Calculated properties

Measurements on ZrSi (Cmcm) find a = 3.752, b = 9.9, c = 3.749 Å (powder, Debye-Scherrer X-ray diffraction, on the paper's own axes). Measurements on unstrained ZrSi (FeB type, Pnma) find a density of 5.66 g/cm³. r²SCAN gives β-ZrSi (uniaxial strain ε = -1.2% along [010]) a lattice constant a of 3.780 angstrom, a length of lattice vector b of 9.826 angstrom, a lattice constant c of 3.767 angstrom, a ρ<sub>calc</sub> of 5.665 g/cc, a mean nearest-neighbour (NN) spacing of 2.577 angstrom and a min. Zr–1NN distance of 2.725 angstrom.
r²SCAN gives Zn<sub>2</sub>PBr (I-42d, #122) (uniaxial strain ε = -0.5% along [001]) a lattice constant a of 5.719 angstrom, a lattice constant c of 11.45 angstrom, a ρ<sub>calc</sub> of 4.285 g/cc, a mean nearest-neighbour (NN) spacing of 2.386 angstrom, a min. P–1NN distance of 2.273 angstrom and a largest P–ligand distance in the first coordination shell of 2.273 angstrom.
r²SCAN gives Zr<sub>2</sub>Co<sub>2</sub>Ag (Immm, #71) a lattice constant a of 4.261 angstrom, a length of lattice vector b of 5.278 angstrom, a lattice constant c of 7.362 angstrom, a ρ<sub>calc</sub> of 8.189 g/cc, a mean nearest-neighbour (NN) spacing of 2.450 angstrom and a min. Ag–1NN distance of 2.634 angstrom.
r²SCAN predicts that GeSi<sub>3</sub>O<sub>8</sub> (P2/m, #10) has a lattice constant a of 4.236 angstrom, a length of lattice vector b of 2.724 angstrom, a lattice constant c of 8.495 angstrom, a ρ<sub>calc</sub> of 4.825 g/cc, a mean nearest-neighbour (NN) spacing of 1.786 angstrom and a cell angle beta (conventional cell) of 90.25 deg.
Experiment gives WCl6 (rhombohedral, R-3) at ambient pressure a density of 3.52 g/cm³ (298 K). Experiment gives WCl6 (α, R-3) at ambient pressure a = 6.1, c = 16.71 Å. HSE06+D3 gives alpha-WCl<sub>6</sub> (external pressure of 4 GPa) a lattice constant a of 5.792 angstrom, a lattice constant c of 15.96 angstrom, a ρ<sub>calc</sub> of 4.261 g/cc, a mean nearest-neighbour (NN) spacing of 2.266 angstrom, a min. Cl–1NN distance of 2.266 angstrom and a largest Cl–ligand distance in the first coordination shell of 2.266 angstrom.
r²SCAN predicts that MgHg<sub>3</sub>S<sub>2</sub>Te<sub>2</sub> (Amm2, #38) has a lattice constant a of 4.421 angstrom, a length of lattice vector b of 8.800 angstrom, a lattice constant c of 12.28 angstrom, a ρ<sub>calc</sub> of 6.571 g/cc and a mean nearest-neighbour (NN) spacing of 2.615 angstrom.
r²SCAN gives LaPtAs (I4<sub>1</sub>md, #109) a lattice constant a of 4.242 angstrom, a lattice constant c of 15.16 angstrom, a ρ<sub>calc</sub> of 9.953 g/cc, a mean nearest-neighbour (NN) spacing of 2.734 angstrom, a min. La–1NN distance of 3.252 angstrom and a largest La–ligand distance in the first coordination shell of 3.305 angstrom.
r²SCAN predicts that K<sub>5</sub>AuO<sub>2</sub>Te (P4/mmm, #123) has a lattice constant a of 5.385 angstrom, a lattice constant c of 9.243 angstrom, a ρ<sub>calc</sub> of 3.420 g/cc and a mean nearest-neighbour (NN) spacing of 2.561 angstrom.
When unstrained Cu2ZnSnSe4 (stannite, I-42m) is measured, the density is 5.67 g/cm³ (298 K). When unstrained Cu2ZnSnSe4 (I-42m) is measured, a = 5.696, c = 11.385 Å. r²SCAN predicts that Cu2ZnSnSe4 (I-42m) (+2% biaxial strain in the (110) plane) has a lattice constant a of 5.705 angstrom, a lattice constant c of 11.65 angstrom, a ρ<sub>calc</sub> of 5.497 g/cc, a mean nearest-neighbour (NN) spacing of 2.457 angstrom, a min. Zn–1NN distance of 2.482 angstrom and a largest Zn–ligand distance in the first coordination shell of 2.506 angstrom.
In the lab, unstrained BeSiN2 (wurtzite, P63mc) shows a density of 3.24 g/cm³ (X-ray density). r²SCAN predicts that chalcopyrite BeSiN<sub>2</sub> ((110)-plane biaxial strain: +1%) has a lattice constant a of 4.067 angstrom, a lattice constant c of 8.201 angstrom, a ρ<sub>calc</sub> of 3.189 g/cc, a mean nearest-neighbour (NN) spacing of 1.753 angstrom, a min. Si–1NN distance of 1.746 angstrom and a largest Si–ligand distance in the first coordination shell of 1.751 angstrom.
r²SCAN gives LaAl<sub>2</sub>Si<sub>2</sub> (P-3m1, #164) ((0001)-plane biaxial strain: +3%) a lattice constant a of 4.353 angstrom, a lattice constant c of 6.887 angstrom, a ρ<sub>calc</sub> of 3.660 g/cc, a mean nearest-neighbour (NN) spacing of 2.638 angstrom, a min. Si–1NN distance of 2.511 angstrom and a largest Si–ligand distance in the first coordination shell of 2.582 angstrom.
r²SCAN gives MgZnO<sub>2</sub> (P4/mmm, #123) (external pressure of 10 GPa) a lattice constant a of 2.950 angstrom, a lattice constant c of 4.165 angstrom, a ρ<sub>calc</sub> of 5.573 g/cc, a mean nearest-neighbour (NN) spacing of 2.083 angstrom, a min. Mg–1NN distance of 2.083 angstrom and a largest Mg–ligand distance in the first coordination shell of 2.086 angstrom.